A neutral Si vacancy (site 4 of 7) in Ta2W2GeSi7 in Cm (36-atom cell, from the pure elements) was studied in PBE (remark: doubtful: it includes the strain energy of another functional's geometry), where its formation energy equals 2.54 eV. Within vdW-DF2, the (100) facet of GeIrPtSi in No. 31 (film 5.4 angstroms in thickness) is found to have a near-Fermi-level density of states (DOS, window half-width ≈ 0.2 eV) of 0.432 states/eV per atom. A neutral Hg-on-Se antisite in HgZn2SeTe2 in Cm (under +4.5% of biaxial strain in the (10-10) plane (on the ordered crystal's own axes), 24-atom cell) was studied in HSE06 (remark: doubtful), where its calculated widest gap in the density of states around EF equals 0.413 eV. Within PBE0@PBE, the (010) facet of GaInN2 in No. 26 (film 11.7 angstroms in thickness) is found to have a calculated bandgap energy of 2.08 eV. As measured, In0.5Ga0.5N (alloy, wurtzite, P63mc) has a band gap of 1.75 eV (film, 295 K, optical absorption). The (110) surface of Cs2SnBr2I4 in Imm2 (13.2 Å film) was studied in PBEsol, where its mean nearest-neighbour distance equals 2.993 angstrom, its slab thickness d between the centres of the outermost atoms equals 10.03 angstrom and its min. internuclear distance equals 2.627 angstrom. The (11-20) facet of CNNb2 in No. 156 (film 8.1 angstroms in thickness) was studied in PW91, where its vacuum work function equals 3.87 eV. The (10-10) facet of C8Rb in No. 191 (film 17.2 angstroms in thickness) was studied in PET-OMat-S (machine-learned potential), where its surface energy per unit area equals 2.38 J/m^2. Within r2SCAN+D3(BJ), a two-dimensional (2D) nanosheet of GaInS2 in No. 186 (1L) (remark: doubtful) is found to have an IP of 6.80 eV. Within PET-MAD-S 1.6 (machine-learned potential), the (101) facet of CuAl2-type NiTa2 (film 9.4 angstroms in thickness) is found to have a surface energy per unit area of 3.00 J/m^2. The (010) facet of O3TiZn in No. 33 (film 10.2 angstroms in thickness) was studied in PBE, where its IP equals 6.71 eV. Within PBE+D3(BJ), a two-dimensional (2D) nanosheet of InSbTe3 in No. 160 (2 ML) (remark: doubtful) is found to have an electron affinity χ of 4.49 eV. A neutral phosphorus vacancy defect (Vac_P) (site 2 of 5) in AsGa6P5 in No. 156 (36 atoms per supercell) was studied in PBE (remark: doubtful: the moment doesn't fit the electron count, so bands are partly filled on this k-mesh), where its net spin magnetic moment per cell equals 0.528 μ_B and its maximum local spin moment equals 0.043 μ_B. The (010) surface of Ca2Cu in Pnma (6.2 Å film) was studied in PBEsol, where its vacuum work function equals 3.04 eV. Within PBEsol, indium on the mercury site (In_Hg) in AgCuHgI4 in No. 16 (substituted fraction x = 1/4) is found to have a calculated widest gap in the density of states around EF of 0.790 eV and a calculated gap between the highest occupied and lowest unoccupied levels of 0.000 eV. Hf2ZrSe3Te3 in Cm was studied in PBE+D3(BJ), where its mean interlayer spacing ⟨d⟩ equals 6.429 angstrom. The (11-20) facet of As2GaIn2P in No. 156 (film 6.3 angstroms in thickness) was studied in PBE, where its mean nearest-neighbour distance equals 2.529 angstrom, its slab thickness d between the centres of the outermost atoms equals 4.932 angstrom and its min. internuclear distance equals 2.384 angstrom. A two-dimensional (2D) nanosheet of 1T-PtSe2 in No. 164 (2 ML) was studied in PBE+D3(BJ), where its electron affinity χ equals 4.58 eV. A two-dimensional (2D) nanosheet of CdCl2-type Cl2Co (2 ML) was studied in rVV10, where its electron affinity χ equals 6.07 eV. Within PBE, the (001) facet of MnP-type NiSi (film 8.3 angstroms in thickness) is found to have a vacuum work function of 4.53 eV. When NiSi (Pnma) is measured, the work function is 4.82 eV. Within PBE+D3(BJ), a two-dimensional (2D) nanosheet of Sc2Te3 in No. 166 (3 ML) is found to have an energy of cleavage of 0.46 J/m^2. A two-dimensional (2D) nanosheet of CCl4OSc4 was studied in PBEsol, where its cell length a equals 3.355 angstrom, its lattice constant b equals 5.815 angstrom and its distance between the outermost atomic planes equals 5.728 angstrom. Within r2SCAN+D3(BJ)-ATM+SOC, Y substituting for Mg (site 2 of 2) in Mg2CdZn3O6 in Cm (1 in 6) (remark: doubtful: it includes the strain energy of another functional's geometry) is found to have a ΔE_sub of -0.89 eV. Within PBE0@PBE, the (010) facet of AlAs3GaIn in No. 44 (film 8.3 angstroms in thickness) is found to have an electron affinity χ of 3.37 eV. Within PBEsol, gallium on the aluminum site (Ga_Al) in AlCuNi in No. 107 (substituted fraction x = 1/9) is found to have a ΔE_sub of 0.43 eV. Within SevenNet-l3i5 (machine-learned potential), a neutral aluminum vacancy defect (Vac_Al) in AlGa3P4 in No. 115 (32-atom cell, μi = μi(pure element)) is found to have a formation energy of 3.65 eV. Within PBE, MoO6W in No. 7 is found to have a calculated widest gap in the density of states around EF of 1.582 eV and a calculated gap between the highest occupied and lowest unoccupied levels of 1.582 eV. The (100) facet of Ag2As2Ba in No. 139 (film 9.0 angstroms in thickness) was studied in PBEsol, where its mean nearest-neighbour distance equals 2.723 angstrom, its slab thickness d between the centres of the outermost atoms equals 6.855 angstrom and its min. internuclear distance equals 2.487 angstrom. Al2AsEuGa in No. 156 was studied in PBEsol, where its cell length a equals 4.226 angstrom, its lattice constant c equals 6.975 angstrom, its calculated density equals 5.396 g/cm3, its mean nearest-neighbour distance equals 2.625 angstrom and its min. internuclear distance equals 2.499 angstrom. Al3Rh in No. 187 was studied in PBEsol, where its calculated bandgap energy equals 0.00 eV. Zr substituting for Ta in Li2TaNbO6 in R3 (1 in 4) was studied in PBEsol, where its calculated widest gap in the density of states around EF equals 3.421 eV and its calculated gap between the highest occupied and lowest unoccupied levels equals 0.000 eV. Within PBEsol, sperrylite (As2Pt) is found to have a formation enthalpy of -0.55 eV atom⁻¹. In the lab, As2Pt (Pa-3) shows a formation enthalpy of -176 kJ/mol (give or take 0.051, at 298 K, from decomposition pressures by torsion effusion). Within MACE-MPA-0 (machine-learned potential), scandium on the yttrium site (Sc_Y) in As4La3Y in No. 139 (substituted fraction x = 1/4) is found to have a ΔE_sub of 0.92 eV.